tetragonal ordered CdSe0.5Te0.5 (P-4m2) by PBE+D3(BJ) => mean electron mass 0.05 electron masses
Ta2ZrNbSi3Ge (Pm), 1 + 1 superlattice by LDA+SOC => density of states within about 0.4 eV of the Fermi level 0.501 states/eV per atom
orthorhombic PtSi (Pnma) by MACE-MPA-0 (machine-learned potential) => energy of formation -0.7 eV per atom [observed: formation enthalpy = -120 kJ/mol (298.15 K)]
Bi2Te3, sheet, two layers, parallel, Te over Te by LDA => ionization potential 5.3 eV
monoclinic IrCo2Pt (C2/m) by PBEsol => lattice constant a 8.545 Å, lattice constant b 2.646 Å, lattice constant c 4.602 Å, density 16.39 g/cm³, mean distance to the nearest neighbour 2.576 Å, β of the conventional cell 100.3 °
cubic LaGaO3 by r²SCAN (remark: doubtful) => hole mass (harmonic mean over directions) 0.915 m_e
tetragonal AlGaPAs (P-4m2), (4,4) superlattice by HSE06@PBE => theoretical band gap 1.8 eV
Cd2PCl, two-dimensional (2D) nanosheet by LDA (remark: doubtful: it includes the strain energy of another functional's geometry) => energy of formation -0.3 eV per atom